DFT results

## In4AlP5 (Cm)
GGA-PBEsol results
V/N: 24.3 Å³ per atom

## Ta2IrCo5 (Amm2)
MACE-MPA-0 (machine-learned potential) results
V/N: 12.7 Å³ per atom

## matlockite-type BaFI (P4/nmm)
CHGNet 0.3.0 (machine-learned potential) results
V/N: 30.7 Å³ per atom
observed: volume = 28.74 Å³/atom (diffraction)

## Zn2SSe (R3m)
GGA-PBEsol results
V/N: 20.8 Å³ per atom

## HfNb2N3 (P4/mmm)
r²SCAN results
V/N: 11.0 Å³ per atom

## Y2AlN3 (Immm)
r²SCAN results
V/N: 12.7 Å³ per atom

## AuBiSSe (R3m), under an applied pressure of 3 GPa
GGA-PBEsol results
V/N: 27.8 Å³ per atom

## InGa3N3Sb (P3m1), -1.6% biaxial strain parallel to (0001)
DFT-LDA results
V/N: 14.7 Å³ per atom